At the PBEsol level, copper aluminate spinel shows a volume of 9 Å³ per atom. In experiments on CuAl2O4 (Fd-3m), the volume is 9.33 Å³/atom (diffraction).

According to BLYP, filled skutterudite LaFe4Sb12 has a volume of 25 Å³ per atom.